Computed values

| Formula | Space group | System | Theory | Result | experiment |
|---|---|---|---|---|---|
| SnZrOs2 | Fm-3m | temperature: 300 | r2SCAN | lattice thermal conductivity in its best direction at 300 K by the Boltzmann equation in r2SCAN 23.28 W/(m K); mean lattice thermal conductivity with one isotope of each element at 300 K by the Boltzmann equation in r2SCAN 25.27 W/(m K); share of the heat-carrying phonons' scattering that is by four-phonon collisions at 300 K by the Boltzmann equation in r2SCAN 7.7 %; free path beyond which half of the heat is carried at 300 K by the Boltzmann equation in r2SCAN 34.3 nm; lattice thermal conductivity along a at 300 K by the Boltzmann equation in r2SCAN 23.28 W/(m K); lattice thermal conductivity along b at 300 K by the Boltzmann equation in r2SCAN 23.28 W/(m K) | - |
| thallium antimony telluride (TlSbTe2) | P21/c | temperature: 300 | Boltzmann equation in PET-MAD, on a structure that the potential relaxed and DFT didn't | mean lattice thermal conductivity at 300 K by the Boltzmann equation in a learned potential 0.29 W/(m K); mean lattice thermal conductivity with one isotope of each element at 300 K by the Boltzmann equation in a learned potential 0.29 W/(m K); mean width of the phonons, as a share of their frequency, at 300 K by the Boltzmann equation in a learned potential 7.38 %; share of the lattice thermal conductivity that is tunnelling between modes at 300 K by the Boltzmann equation in a learned potential 42.25 %; share of the heat-carrying phonons' scattering that is by four-phonon collisions at 300 K by the Boltzmann equation in a learned potential 17.6 %; free path beyond which half of the heat is carried at 300 K by the Boltzmann equation in a learned potential 3.6 nm | TlSbTe2 (α-NaFeO2 type, R-3m): thermal conductivity 0.6 W/(m K) (lattice part) |
| Sb3AsO6 | P21 | - | HSE06 | energy of formation -1.2 eV/atom | - |
| La2PbO5 | Pnma | (101) surface | r2SCAN | surface energy 0.8 J/m2 | - |
| sodium tungstate (Na2WO4) | Fd-3m | - | r²SCAN+rVV10 | energy of formation -2.4 eV/atom | formation enthalpy -1542 kJ/mol, or -2.283 eV/atom (298 K, Kubaschewski's thermochemical tables) |
| SiP3H | R3 | - | r2SCAN | energy of formation 0.0 eV/atom | - |
| Mg4MnO5 | R-3m | temperature: 300, grain: 20 | Boltzmann equation in PET-OMat, on a structure that the potential relaxed and DFT didn't | mean lattice thermal conductivity at 300 K by the Boltzmann equation in a learned potential 15.33 W/(m K); lattice thermal conductivity in its best direction at 300 K by the Boltzmann equation in a learned potential 17.66 W/(m K); lattice thermal conductivity in its worst direction at 300 K by the Boltzmann equation in a learned potential 10.67 W/(m K); ratio of the best direction's lattice thermal conductivity to the worst's at 300 K by the Boltzmann equation in a learned potential 1.66; mean lattice thermal conductivity with one isotope of each element at 300 K by the Boltzmann equation in a learned potential 16.06 W/(m K); mean width of the phonons, as a share of their frequency, at 300 K by the Boltzmann equation in a learned potential 1.38 % | - |
| AgAlTe2 | I-42d | temperature: 300 | Boltzmann equation in PET-MAD, on a structure that the potential relaxed and DFT didn't | share of the lattice thermal conductivity that is tunnelling between modes at 300 K by the Boltzmann equation in a learned potential 3.34 %; share of the heat-carrying phonons' scattering that is by four-phonon collisions at 300 K by the Boltzmann equation in a learned potential 22.3 %; free path beyond which half of the heat is carried at 300 K by the Boltzmann equation in a learned potential 90.3 nm; lattice thermal conductivity along a at 300 K by the Boltzmann equation in a learned potential 2.43 W/(m K); lattice thermal conductivity along b at 300 K by the Boltzmann equation in a learned potential 2.43 W/(m K); lattice thermal conductivity along c at 300 K by the Boltzmann equation in a learned potential 2.23 W/(m K) | - |